At the DD-RSH-CAM level, monoclinic CaGeCl₄ (space group C2/m, no. 12) (lattice fixed to that of CaSnCl₄) shows a computed band gap of 4.98 eV.
According to PET-OMat-S (machine-learned potential), monoclinic Mn₅Fe (space group Cm, no. 8) (under biaxial strain of +1.6% in the (100) plane) has a volume of 10.8 Å³ per atom.
At the DFT-LDA level, C4H6O (space group C2/c) shows a volume of 7.3 Å³ per atom. In the lab, it shows a volume of 9.19 Å³/atom (200 K, diffraction).
At the PET-OMat-S (machine-learned potential) level, tetragonal TaPd₆Zn (space group P4/mmm, no. 123) shows a shear modulus (Hill average) of 72.04 GPa, a Young's modulus (Hill average) of 189.5 GPa, an elastic constant C11 of 242.8 GPa, an elastic constant C12 of 132.3 GPa, an elastic constant C13 of 141.4 GPa and an elastic constant C33 of 222.6 GPa.